DFT results

| compound | space group | experiment | theory | volume [Å³/atom] |
|---|---|---|---|---|
| SnPtNi₁₄ | Amm2 | - | r²SCAN | 12 |
| SmCoSe₂O₆Cl | P-1 | volume = 15.36 Å³/atom (diffraction) | r²SCAN+U | 15 |
| YScCu2 | P4/mmm | - | r²SCAN | 19 |
| BiInBa₂P | P2₁/m | - | r²SCAN+rVV10 | 37 |
| Tc₅Nb₄Ti | P4/mmm | - | r²SCAN | 16 |
| GaZrPd₂ | Pmmn | - | r²SCAN | 16 |
| Mg4Ga5Sn | P4/mmm | - | r²SCAN | 19 |
| LiPb2Br4Cl | C2/m | - | r²SCAN+rVV10 | 27 |
| C16H16BrNO5 | P21 | - | r²SCAN+rVV10 | 9 |
| In₅Pd₄Rh | P4/mmm | - | r²SCAN | 17 |
| Ba4CeZr3O12 | Im-3m | - | r²SCAN | 16 |
| MoBr₂Cl | Pmmn | - | r²SCAN+U+rVV10 | 29 |
| PdCa₃Ba | Pm-3m | - | r²SCAN | 39 |
| Ga₅Pd | P2₁/m | Ga5Pd (I4/mcm): volume = 17.33 Å³/atom (diffraction) | r²SCAN | 18 |
| ScTiRh2 | P4/mmm | - | r²SCAN | 16 |
| Ti₂UNa₂Te₆ | C2/m | - | r²SCAN+rVV10 | 30 |